Computed values

Compound & Space group & Method & Result & experimental value \\
\hline
Ba2LaNbO6 & C2/m & r²SCAN & mean atomic volume 16.2 Å^3/atom & volume 16.10 Å³/atom (diffraction) \\
wurtz-stannite Cu2MgSiS4 & - & r2SCAN's bands fitted to HSE06's (with spin-orbit coupling) & E_CBM − E_VBM of the bands used (HSE06+SOC) 3.07 eV & - \\